fcc Ar (space group Fm-3m), at 1.5 GPa; HSE06+D3; lattice constant a: 5.057 Å; density: 2.052 g/cm³; mean distance to the nearest neighbour: 3.576 Å; shortest distance from Ar to its first shell of neighbours: 3.576 Å; longest distance from Ar to its first shell of neighbours: 3.576 Å; change in volume: -24.21 %; vs expt.: Ar (cubic close packed, Fm-3m) at ambient pressure: a = 5.318 Å (20 K); Ar (solid, Fm-3m) at ambient pressure: density 1.622 g/cm³ (solid at melting point)
Mo9TiTa2 (space group Immm, No. 71), on the lattice of Hf2TiMo9; r2SCAN+SOC; density of states within about 0.4 eV of the Fermi level: 0.543 states/eV per atom
BiLuO2 (space group R-3m, No. 166), +1.5% uniaxial strain along [0001], other dimensions held; PBEsol; density of states within about 0.2 eV of the Fermi level: 0.133 states/eV per atom; energy relative to the unstrained cell: 2.924 meV/atom; uniaxial stress, positive in tension: 3.911 GPa
MoZr2Mg (space group P4/mmm, No. 123); PET-OMat-S (machine-learned potential); formation energy: -0.01 eV/atom
InGaMgO4 (space group R3m), -1.6% biaxial strain in the (0001) plane; revTPSS; mean electron effective mass: 0.24 m_e
CuLi7 (space group Fm-3m, No. 225); SevenNet-0 (machine-learned potential); formation energy: 0.03 eV/atom
Ag2USi2 (space group P4/nmm, No. 129); mBEEF (remark: doubtful: it includes the strain energy of another functional's geometry); formation energy: 0.20 eV/atom
ZnHg2Mg2Te5 (space group I-4m2, No. 119), +2% biaxial strain in the (001) plane, other dimensions held; r2SCAN; hole mass (harmonic mean over directions): 0.236 m_e; energy relative to the unstrained cell: 6.955 meV/atom; mean in-plane stress, positive in tension: 1.617 GPa
HfSn2S4Se2 (space group P-3m1); rev-vdW-DF2; median energy of the optical transitions: 4.128 eV; hole mass (harmonic mean over directions): 0.434 m_e
NiCoFe2 (space group P4/mmm, No. 123), on the lattice of Fe2NiPt; EAM (force field); elastic constant C44: 78.65 GPa; Poisson's ratio (Hill average): 0.356
WGeO4 (space group Pnna, No. 52); PBEsol; hole mass (harmonic mean over directions): 2.571 m_e
Y4Ba3O9 (space group R3, No. 146); HLE17; calculated smallest direct gap: 4.903 eV; vs expt.: band gap 5.59 eV (powder, diffuse reflectance)